Computed values

formula  space group  method  result  experiment
tetragonal PbO  P4/nmm  GGA-PBEsol  lattice parameter a 3.987 Å; unit-cell edge length c 5.088 Å  a = 3.975, c = 5.023 Å (red, tetragonal, 300 K)
BaLa2ZnO5  I4/mcm  GGA-PBE  lattice parameter a 6.940 Å; unit-cell edge length c 11.697 Å  a = 6.91, c = 11.598 Å (tetragonal, x-ray powder Rietveld refinement)
Ag3VO4  C2/c  HSE06  lattice parameter a 10.678 Å; lattice constant b 5.085 Å; unit-cell edge length c 10.191 Å; beta 116.95 deg  a = 10.188, b = 4.975, c = 10.201 Å (single crystal, 153 K, single-crystal X-ray diffraction, on the paper's own axes)
monoclinic AuTeI  P21/c  vdW-DF3-opt2  lattice parameter a 7.108 Å; lattice constant b 7.644 Å; unit-cell edge length c 7.405 Å; beta 105.51 deg  a = 7.313, b = 7.624, c = 7.255 Å (crystal structure determination, on the paper's own axes)
ZnIn2Te4  I-4  HSEsol  lattice parameter a 6.117 Å; unit-cell edge length c 12.283 Å  a = 6.122, c = 12.24 Å (defect chalcopyrite, 298 K)
NaAsSe2  Pbca  GGA-PBE  lattice parameter a 5.913 Å; lattice constant b 25.015 Å; unit-cell edge length c 12.126 Å  a = 5.83, b = 24.27, c = 11.82 Å (diffraction, on the paper's own axes)
wolframite-type MnMoO4  -  PBE+U  lattice parameter a 4.884 Å; lattice constant b 5.884 Å; unit-cell edge length c 5.003 Å; beta 90.52 deg  -
GdFe3(BO3)4  R32  r2SCAN0  lattice parameter a 9.517 Å; unit-cell edge length c 7.553 Å  a = 9.52, c = 7.544 Å (trigonal huntite type, single crystal, 293 K, hexagonal setting, single-crystal X-ray diffraction)
hexagonal Mo5Ge3  P63/mcm  revPBE  lattice parameter a 7.479 Å; unit-cell edge length c 5.162 Å  -
rhombohedral PrAlO3  -  HSE06  lattice parameter a 5.346 Å; unit-cell edge length c 12.962 Å  a = 5.334, c = 12.97 Å (rhombohedral, hexagonal cell)
magnetoplumbite-type SrFe12O19  -  HSEsol  lattice parameter a 5.832 Å; unit-cell edge length c 22.793 Å  a = 5.876 Å (magnetoplumbite)
scheelite-type BaMoO4  I41/a  r2SCAN+D4  lattice parameter a 5.599 Å; unit-cell edge length c 12.699 Å  a = 5.585, c = 12.829 Å (298 K, diffraction)
Heusler LiPd2Ge  Fm-3m  BEEF-vdW  lattice parameter a 6.126 Å  a = 6.008 Å (Heusler L21, 300 K, powder XRD)
rhombohedral Na2SrGeS4  R3c  PBE+D3  lattice parameter a 23.344 Å; unit-cell edge length c 6.898 Å  a = 23.543, c = 6.946 Å (296 K, diffraction)
hexagonal Zr5Ge3  P63/mcm  LDA  lattice parameter a 7.955 Å; unit-cell edge length c 5.506 Å  a = 8.049, c = 5.613 Å (hexagonal Mn5Si3-type, powder, XRD Rietveld refinement)
HfAg  P4/nmm  revPBE+D3  lattice parameter a 3.387 Å; unit-cell edge length c 6.554 Å  -
Fe7C3  Pnma  r2SCAN+rVV10  lattice parameter a 4.487 Å; lattice constant b 6.839 Å; unit-cell edge length c 11.786 Å  a = 4.537, b = 6.892, c = 11.913 Å (diffraction, on the paper's own axes)
cubic Na2WO4  -  vdW-DF3-opt2  lattice parameter a 9.108 Å  a = 9.108 Å (spinel)
LiTi2O4 spinel  -  r²SCAN  lattice parameter a 8.388 Å  a = 8.403 Å (normal spinel, powder x-ray diffraction)
α-Sr3(PO4)2  R-3m  r²SCAN  lattice parameter a 5.388 Å; unit-cell edge length c 19.819 Å  a = 5.39 Å (single crystal, single-crystal diffraction)
NiO  Fm-3m  r2SCANh  lattice parameter a 4.162 Å  a = 4.17 Å (rock-salt, paramagnetic phase, approximate)
tetragonal CdMoTeO6  P-421m  revTPSS  lattice parameter a 5.297 Å; unit-cell edge length c 9.101 Å  a = 5.284 Å (tetragonal)
tetragonal GdRh2Si2  I4/mmm  vdW-DF-cx  lattice parameter a 4.034 Å; unit-cell edge length c 9.985 Å  a = 4.042, c = 9.986 Å (ThCr2Si2-type tetragonal, powder X-ray diffraction)
Ni31Si12  P321  revPBE+D3  lattice parameter a 6.561 Å; unit-cell edge length c 12.057 Å  a = 6.671 Å (trigonal P321, diffraction)